Simulation summary

In experiments on NdB6 (Pm-3m), the C44 is 59 GPa (single crystal, 200 K, ultrasonic).
Q: What does revPBE give for NdB$_6$ (neodymium boride) (#221)?
A: The elastic tensor component C$_{33}$ is 448 GPa, the elastic tensor component C$_{44}$ is 63.5 GPa and the elastic tensor component C$_{66}$ is 63.5 GPa.

Task: estimate the vdW-DF-cx result for AlO(OH) (Pmn21).
Answer: elastic tensor component C$_{33}$ 363 GPa, elastic tensor component C$_{44}$ 177 GPa and elastic tensor component C$_{66}$ 129 GPa

In experiments on Mn3Al2Si3O12 (Ia-3d), the C44 is 95.2 GPa (spessartite, garnet, single crystal, 298 K, 95 mol% spessartite).
Q: What does PBE give for Mn$_3$Al$_2$Si$_3$O$_{12}$ (#230)?
A: The elastic tensor component C$_{33}$ is 268 GPa, the elastic tensor component C$_{44}$ is 77.7 GPa and the elastic tensor component C$_{66}$ is 77.7 GPa.

Q: What does revTPSS give for 211 MAX phase Ta$_2$AlC?
A: The elastic tensor component C$_{33}$ is 347 GPa, the elastic tensor component C$_{44}$ is 164 GPa and the elastic tensor component C$_{66}$ is 118 GPa.

Task: estimate the rVV10 result for Bi$_2$MnTe$_4$ (bismuth manganese telluride) (#166).
Answer: elastic tensor component C$_{33}$ 44.9 GPa, elastic tensor component C$_{44}$ 21.6 GPa and elastic tensor component C$_{66}$ 19.2 GPa

As measured, Fe (Im-3m) has a C44 of 116 GPa (bcc, 250 K).
Q: What does vdW-DF2 give for bcc Fe?
A: The elastic tensor component C$_{33}$ is 230 GPa, the elastic tensor component C$_{44}$ is 72.3 GPa and the elastic tensor component C$_{66}$ is 72.3 GPa.

In experiments on Tl3AsSe3 (R3m), the C33 is 37.2 GPa (acoustic velocity) and the C44 is 8.15 GPa (acoustic velocity).
Q: What does rev-vdW-DF2 give for Tl$_3$AsSe$_3$ (#160)?
A: The elastic tensor component C$_{33}$ is 30.9 GPa, the elastic tensor component C$_{44}$ is 7.4 GPa and the elastic tensor component C$_{66}$ is 6.6 GPa.

Task: estimate the vdW-DF3-opt2 result for AlB2-type TaB2 (P6/mmm).
Answer: elastic tensor component C$_{33}$ 444 GPa, elastic tensor component C$_{44}$ 214 GPa and elastic tensor component C$_{66}$ 231 GPa